| Crystal | Symmetry | observed | Method | Remark | Result |
|---|---|---|---|---|---|
| monoclinic MgCd₂HgTe₄ | #8 | - | MACE-MPA-0+D3(BJ) (machine-learned potential) | - | arithmetic mean of the Voigt and Reuss shear moduli 11.49 GPa; VRH-averaged elastic modulus E 31.36 GPa |
| spinel lithium orthomolybdate | - | - | GGA-PBEsol | - | arithmetic mean of the Voigt and Reuss shear moduli 38.44 GPa; VRH-averaged elastic modulus E 97.87 GPa; elastic stiffness constant C11 107.2 GPa; elastic stiffness constant C12 54.14 GPa; elastic stiffness constant C44 49.26 GPa |
| Ba2SnPbO6 | P4/mmm | - | MACE-MPA-0 (machine-learned potential) | - | arithmetic mean of the Voigt and Reuss shear moduli 65.28 GPa; VRH-averaged elastic modulus E 164.3 GPa; elastic stiffness constant C11 214.6 GPa; elastic stiffness constant C12 66.41 GPa; elastic stiffness constant C13 61.44 GPa; elastic stiffness constant C33 212.1 GPa |
| monoclinic Li₃AuH₄O₄ | #8 | - | SevenNet-l3i5 (machine-learned potential) | - | arithmetic mean of the Voigt and Reuss shear moduli 18.49 GPa; VRH-averaged elastic modulus E 48.34 GPa; Poisson's ratio from the Hill-averaged bulk and shear moduli 0.308; speed of sound (longitudinal, polycrystalline) 4.008 km/s; S-wave velocity of the polycrystalline material 2.113 km/s; Θ_D (elastic) 331.5 K |
| trigonal Cd₂ZnSTe₂ | #156 | - | r2SCAN+D3(BJ) | - | arithmetic mean of the Voigt and Reuss shear moduli 14.00 GPa; VRH-averaged elastic modulus E 38.29 GPa; elastic stiffness constant C11 63.38 GPa; elastic stiffness constant C12 38.05 GPa; elastic stiffness constant C13 35.10 GPa |
| orthorhombic Ni₆AlBi | #25 | - | PET-OMat-S (machine-learned potential) | - | arithmetic mean of the Voigt and Reuss shear moduli 44.04 GPa; VRH-averaged elastic modulus E 120.9 GPa |
| monoclinic Li₆LaYP₄ | #10 | - | SevenNet-0+D3(BJ) (machine-learned potential) | - | arithmetic mean of the Voigt and Reuss shear moduli 37.67 GPa; VRH-averaged elastic modulus E 94.90 GPa |
| CSi3 | P3m1 | - | GFN1-xTB (tight binding) | - | arithmetic mean of the Voigt and Reuss shear moduli 62.67 GPa; VRH-averaged elastic modulus E 159.1 GPa; elastic stiffness constant C11 190.0 GPa; elastic stiffness constant C12 60.35 GPa; elastic stiffness constant C13 68.01 GPa; elastic stiffness constant C33 281.0 GPa |
| orthorhombic MnRuPtNi₅ | #71 | - | PET-OMat-S (machine-learned potential) | - | arithmetic mean of the Voigt and Reuss shear moduli 84.33 GPa; VRH-averaged elastic modulus E 219.6 GPa; Poisson's ratio from the Hill-averaged bulk and shear moduli 0.302; speed of sound (longitudinal, polycrystalline) 5.205 km/s; S-wave velocity of the polycrystalline material 2.771 km/s; Θ_D (elastic) 400.6 K |
| rhombohedral ordered Sn₀.₅Ge₀.₅S | #166 | - | MACE-MPA-0 (machine-learned potential) | - | arithmetic mean of the Voigt and Reuss shear moduli 25.83 GPa; VRH-averaged elastic modulus E 68.44 GPa; elastic stiffness constant C11 95.48 GPa; elastic stiffness constant C12 39.58 GPa; elastic stiffness constant C13 56.58 GPa; elastic stiffness constant C33 91.29 GPa |
| fluorite cadmium difluoride | - | shear modulus 33 GPa, C11 184 GPa (cubic), C12 66.7 GPa, C44 21.75 GPa (fluorite, single crystal, 300 K, ultrasonic) | GGA-PBE | - | arithmetic mean of the Voigt and Reuss shear moduli 27.07 GPa; VRH-averaged elastic modulus E 74.07 GPa; elastic stiffness constant C11 163.1 GPa; elastic stiffness constant C12 59.10 GPa; elastic stiffness constant C44 16.92 GPa |
| YScAlN3 | P3m1 | - | GGA-PBEsol | - | arithmetic mean of the Voigt and Reuss shear moduli 122.8 GPa; VRH-averaged elastic modulus E 306.6 GPa; elastic stiffness constant C11 374.2 GPa; elastic stiffness constant C12 130.5 GPa; elastic stiffness constant C13 97.63 GPa |
| trigonal GeSi₅ | #156 | - | GGA-PBEsol | - | arithmetic mean of the Voigt and Reuss shear moduli 60.41 GPa; VRH-averaged elastic modulus E 148.0 GPa; elastic stiffness constant C11 178.1 GPa; elastic stiffness constant C12 50.39 GPa; elastic stiffness constant C13 40.98 GPa |
| tetragonal MnCoFe₃Ni₃ | #115 | - | SevenNet-l3i5 (machine-learned potential) | not the ground state | arithmetic mean of the Voigt and Reuss shear moduli 63.00 GPa; VRH-averaged elastic modulus E 155.6 GPa; elastic stiffness constant C11 130.0 GPa; elastic stiffness constant C12 81.78 GPa; elastic stiffness constant C13 77.08 GPa; elastic stiffness constant C33 148.5 GPa |
| LaLuO3 | P3m1 | - | GGA-PBEsol | - | arithmetic mean of the Voigt and Reuss shear moduli 30.30 GPa; VRH-averaged elastic modulus E 84.67 GPa; elastic stiffness constant C11 225.2 GPa; elastic stiffness constant C12 157.6 GPa; elastic stiffness constant C13 90.88 GPa |
| trigonal CoMg₂ | #164 | - | EAM (force field) | - | arithmetic mean of the Voigt and Reuss shear moduli 22.25 GPa; VRH-averaged elastic modulus E 59.57 GPa; elastic stiffness constant C11 105.0 GPa; elastic stiffness constant C12 48.03 GPa; elastic stiffness constant C13 33.84 GPa; elastic stiffness constant C33 113.5 GPa |